Computed values

ordered Ge0.5Si0.5N (space group I-42d) was studied in r2SCAN+SOC, where its ΔH_f equals -0.19 eV atom⁻¹.
A neutral single vacancy in 3R graphite (carbon) ((0001)-oriented, in-plane biaxial strain of -0.75%, supercell size 32 atoms) was studied in rev-vdW-DF2, where its calculated gap between the highest occupied and lowest unoccupied levels equals 0.000 eV.
MnZn (space group Pm-3m) was studied in DFT (PBEsol), where its density of states within about 0.4 eV of the Fermi energy equals 0.612 states/eV per atom, its spin polarisation of the electronic states near the Fermi level equals -40.65 % and its largest local magnetic moment (spin contribution) equals 2.765 Bohr magnetons. In the lab, Mn0.50Zn0.50 (alloy, β1, CsCl type, Pm-3m) shows an ordered moment of 3.4 μB (for Mn, canted, total Mn moment, neutron diffraction).
Within MACE-MPA-0 (machine-learned potential), Ca4SeO3 (space group Pm-3m) is found to have a ΔH_f of -2.46 eV atom⁻¹.
The (010) surface plane of In3P2As (space group Imm2) (19.2-Å-thick slab) was studied in RPBE, where its calculated minimum direct band gap equals 0.578 eV.
SnSiO4 (space group Cmmm) was studied in r2SCAN meta-GGA, where its Voigt–Reuss–Hill shear modulus equals 140.4 GPa, its E_VRH equals 357.0 GPa, its VRH Poisson's ratio equals 0.271, its polycrystalline longitudinal elastic wave velocity v_l equals 8.701 km s⁻¹, its speed of sound (shear waves, polycrystal) equals 4.878 km s⁻¹ and its Debye temperature from elastic constants equals 753.1 K.
A (11-20)-cut slab of TaSiC2 (film thickness ~10 Å, plane indexed on the ordered lattice, Nb replacing the outermost Ta atoms) was studied in DFT (PBEsol), where its work function equals 3.97 eV.
Within PBEsol0, a neutral Ga vacancy in In2GaAlO4 (space group P-3m1) (32-atom cell) is found to have a net spin magnetization integrated over the cell of 3 Bohr magnetons and a largest local magnetic moment (spin contribution) of 0.322 Bohr magnetons.
Within HSE06@PBE, the (10-10) surface of wurtzite CdSe (space group P63mc) (7.5 Å film) is found to have a CBM depth below vacuum of 4.11 eV. Measurements on CdSe (hexagonal, P63mc) find an electron affinity of 4.95 eV.
Within HSE06@PBE, the (001) surface plane of rocksalt zinc monoxide (17.1-Å-thick slab) is found to have a CBM depth below vacuum of 3.96 eV. When ZnO (P63mc) is measured, the electron affinity is 4.35 eV (approximate).
spinel calcium chromite was studied in DFT (PBEsol), where its hole effective mass (harmonic mean over directions) equals 2.906 m₀ and its largest local magnetic moment (spin contribution) equals 2.843 Bohr magnetons. When CaCr2O4 (Pnma) is measured, the ordered moment is 2.88 μB (for Cr, 1.5 K, neutron powder diffraction).
Within PET-MAD-S 1.6 (machine-learned potential), WCrO6 (tungsten chromium oxide) (space group Pmma) (remark: doubtful: it relaxed to a cell whose proportions differ from the given one's by over 8%) is found to have an ω_max(Γ) of the simulation cell of 1025 cm⁻¹.
Within DFT-LDA, intermetallic Sc8Cu3AgAl4 (space group Pm-3m) (remark: doubtful: the cell and its end members may not have kept one structure) is found to have a ΔH_mix relative to Sc2CuAl (Fm-3m) and Sc2AgAl (Fm-3m) of -1.491 meV atom⁻¹.
Within HSE06@PBE, the (0001) surface plane of quartz (silicon(IV) oxide) (space group P3121) (5.5-Å-thick slab) is found to have an ionization energy of 9.65 eV. In experiments on SiO2 (amorphous), the ionisation energy is 9.4 eV.
Within DFT (PBE), the (100) surface plane of Al3As2Sb (space group Imm2) (10.3-Å-thick slab) (remark: doubtful: it includes the strain energy of another functional's geometry) is found to have a surface energy γ of 0.62 J/m^2.
Within DFT (PBEsol), substitutional Ga on the Sn site in Ba2ZrSnO6 (barium zirconium tin oxide) (space group P4/mmm) (1 out of 4) (remark: doubtful: the moment doesn't fit the electron count, so bands are partly filled on this k-mesh) is found to have a calculated largest spacing between adjacent energy levels near the Fermi level of 2.509 eV and a calculated gap between the highest occupied and lowest unoccupied levels of 0.000 eV. Experiment gives undoped BaZr0.5Sn0.5O3 (alloy, Pm-3m) a band gap of 4.2 eV (UV-vis diffuse reflectance at room temperature).